With revPBE, we obtain for BaSrTi2O6 (P4/mmm) (on the lattice of BaSrHf2O6) (remark: doubtful) an orientationally averaged effective hole mass (harmonic average) of 1.294 m_e.

With PBEsol, we obtain for SnSiO4 (F-43m) a lowest q = 0 optical phonon frequency ν_opt (minus sign if imaginary) of -117.5 cm^-1 and a mean electronic dielectric constant ε∞ of 2.234.

With PET-OMat-S (machine-learned potential), we obtain for Hf2N4TiV (Cmmm, #65) (remark: without LO-TO splitting) a highest Γ-point phonon frequency of 640 cm^-1.

Calculations on Ge2ZrTiO6 (Pmm2) with r²SCAN yield a volume per atom of 13.3 A^3/atom.

With SevenNet-0 (machine-learned potential), we obtain for AuCuO2Rb2 (C2/m, #12) (remark: without LO-TO splitting) a highest Γ-point phonon frequency of 589 cm^-1.

Calculations on AlN5Sc4 (C2/m, #12) with PBEsol yield a volume per atom of 10.7 A^3/atom.

With HSE06@PBE, we obtain for GeN4Sn2 (P21/m, #11) (-2% uniaxial strain along [001]) a calculated direct band gap of 1.867 eV.

With PBE, we obtain for PbTiO3 (Imma) a formation energy from the elements of -2.30 eV per atom. In experiments on PbTiO3 (tetragonal, P4mm), the formation enthalpy is -2.3738 eV/atom (298 K).

Calculations on Ga2CS (R3m) with PBEsol (remark: doubtful) yield a volume per atom of 15.9 A^3/atom.

With mBJ, we obtain for Ge2MgO6Zn (R3, #146) an orientationally averaged effective hole mass (harmonic average) of 2.259 m_e.

With MACE-MPA-0 (machine-learned potential), we obtain for Li2TaSbO6 (R3) a K0 of 123 GPa.

With HSE06@PBE, we obtain for an ultrathin sheet of BrHf2IN2 (remark: doubtful) a conduction band minimum below the vacuum level of 3.93 eV.

Calculations on Hf2ZrTiO8 (P-4m2) (+2.4% biaxial strain in the (001) plane, other dimensions held) with LDA (remark: without LO-TO splitting) yield a highest Γ-point phonon frequency of 647 cm^-1.

With PET-OMat-S+D3(BJ) (machine-learned potential), we obtain for Cs2F6Ti (P-3m1, #164) (+1.5% biaxial strain in the (0001) plane) a strain energy per atom of 1.293 meV/atom and an average of the two in-plane principal stresses (tension taken as positive) of 0.715 GPa.

With LDA, we obtain for an ultrathin sheet of MoS3 a VBM depth below vacuum of 6.46 eV.

Calculations on MnCuSb (F-43m) (on the lattice of MnPtSb) with PBE yield a density of states N(E) averaged over approximately EF ± 0.2 eV of 0.443 states/eV per atom, an average Fermi velocity of 5.357 10⁵ m/s, a spin polarization near the Fermi level of -16.35 % and a maximum local spin moment of 4.428 Bohr magnetons. Measurements on unstrained MnCuSb (cubic half-Heusler, F-43m) find an ordered moment of 3.95 μB (for Mn).

Calculations on Hf2SSe2Te (Cm, #8) with PBE+D3(BJ) yield an a-axis lattice constant of 25.64 angstrom, a b lattice parameter of 3.732 angstrom, a unit-cell edge length c of 6.452 angstrom, a density of 7.451 g/cm³, a mean nearest-neighbor separation of 2.653 angstrom and a β angle of the conventional unit cell of 103.1 °.

With PBEsol, we obtain for GaIn2N5Sc2 (R3m, #160) (-1% biaxial strain in the (0001) plane) an average electron effective mass of 0.36 m_e.

With AM05, we obtain for CdS (P63mc, #186) a volume per atom of 24.7 A^3/atom. Measurements on CdS (F-43m) find a volume of 24.81 Å³/atom (diffraction).

Calculations on half-Heusler CoSbTi (+2.4% uniaxial strain along [110], other dimensions held) with LDA yield a strain energy per atom of 7.656 meV/atom and a longitudinal stress in uniaxial tension (+) or compression (−) of 6.139 GPa.

With PBE+D3(BJ), we obtain for MoReS8Ti2 (P3m1, #156) (+2.25% shear strain between [11-20] and [1-100]) a maximum local spin moment of 0.311 Bohr magnetons, a strain energy per atom of 1.105 meV/atom and a shear component of the stress tensor of 0.960 GPa.

With revPBE, we obtain for InAlPAs (R3m) a volume per atom of 25.4 A^3/atom.

With r²SCAN, we obtain for InN4ScY2 (Cm, #8) (+2% biaxial strain in the (001) plane, other dimensions held) a lowest q = 0 optical phonon frequency ν_opt (minus sign if imaginary) of 89.81 cm^-1, a mean electronic dielectric constant ε∞ of 8.389 and a direction-averaged n(0) of 2.896.

Calculations on wurtzite BN (+2% biaxial strain in the (11-20) plane, other dimensions held) with PET-OMat-S (machine-learned potential) yield a strain energy per atom of 14.11 meV/atom and an average of the two in-plane principal stresses (tension taken as positive) of 18.18 GPa.